PbMgS2 [Pmmn] / HSE06 / computed bandgap energy: 1.9 eV
LaNiO3 [R-3c], -1.2% uniaxial strain along [1-100] / PBEsol / computed bandgap energy: 0.0 eV [measured: unstrained LaNiO3 (R-3c): band gap = 0 eV (a metal, no gap)]
Pt2Ni3 [I4/mmm], on the lattice of Pt2Ag3 / r²SCAN / computed bandgap energy: 0.0 eV
ordered Hg0.25Mg0.5Zn0.25Te [Pmm2] / DD-PBE0 / computed bandgap energy: 1.7 eV